DFT results

Task: estimate the GGA-PBEsol result for orthorhombic Pt3Si.
Answer: DOS near EF (about ±0.4 eV) 0.292 states/eV per atom

Q: What does r²SCAN give for a neutral O interstitial in Ca2Pd6Sn (P-3) (27-atom cell, from the pure elements)?
A: The defect formation energy is -1.53 eV.

Q: What does GGA-PBEsol give for a (110)-oriented film of IrMnTaTi (about 9 Å thick)?
A: The DOS near EF (about ±0.2 eV) is 0.674 states/eV per atom and the spin polarization P close to the Fermi level is -9.28 %.

Task: estimate the WC result for a cadmium-on-rhodium substitution in CsCl-type InRh (1 in 16).
Answer: DOS near EF (about ±0.4 eV) 0.539 states/eV per atom

Task: estimate the rev-vdW-DF2 result for rhombohedral BaCu2In (R-3m, #166).
Answer: DOS near EF (about ±0.2 eV) 0.580 states/eV per atom and mean magnitude of the group velocity on the Fermi surface 5.235 10⁵ m/s

Task: estimate the r²SCAN+SOC result for the (100) facet of tetragonal Pd8Rh (I4/mmm, #139) (8.2 Å film) (remark: doubtful: it includes the strain energy of another functional's geometry).
Answer: surface formation energy 1.85 J m⁻²

Task: estimate the r²SCAN+rVV10 result for monoclinic CrCs2Cu2Te4 (C2/m, #12).
Answer: net magnetization 0.31 μ_B/atom

Task: estimate the r²SCAN+rVV10 result for hexagonal cesium manganese tribromide (P6_3/mmc, #194) (remark: not the ground state).
Answer: largest atomic spin magnetic moment 4.585 Bohr magnetons
Measurements on it find an ordered moment of 3.3 μB (for Mn, neutron diffraction).

Q: What does r²SCAN give for trigonal CS7Zn8 (P3m1, #156) (middle pair) (remark: doubtful)?
A: The pair interaction energy (negative = attractive) is 0.166 eV.

Q: What does GGA-PBEsol give for the (100) facet of monoclinic AgFe2Pd8 (C2/m, #12) (6.6 Å film)?
A: The work function is 4.61 eV.

Q: What does GGA-PBEsol give for tetragonal Ga4Ir5Ru (P4/mmm, #123)?
A: The wavenumber of the lowest-lying optical phonon at the Brillouin zone centre (negative if imaginary) is 36.89 cm-1.

Task: estimate the r²SCAN result for cubic dizinc titanate (Fd-3m, #227).
Answer: unit-cell edge length a 8.436 Å
Measurements on Zn2TiO4 (Fd-3m) find a = 8.45 Å (H1_1 (spinel type), diffraction).

Q: What does SG4 give for a bismuth-on-silicon substitution in tetragonal Ir3Si (I4/mcm, #140) (12.5% Bi) (remark: doubtful: the average over energy may be far from the value at the Fermi level itself, and can even change the other way)?
A: The DOS near EF (about ±0.4 eV) is 0.563 states/eV per atom.

Q: What does SOGGA give for Sr2Pt4Ga3As (C222) (remark: doubtful: the cells may differ in a second way, such as a distortion that only some of them made, so their differences needn't come from the stated change)?
A: The DOS near EF (about ±0.4 eV) is 0.405 states/eV per atom.

Q: What does r²SCAN give for a palladium-on-rhodium substitution in tetragonal Al4Ni3Rh (P4/mmm, #123) (1 in 4)?
A: The energy of substitution is 0.66 eV.

Task: estimate the GGA-PBEsol result for the (001) facet of cubic Co4InO8 (F-43m, #216) (12.2 Å film).
Answer: net magnetization 0.08 μ_B/atom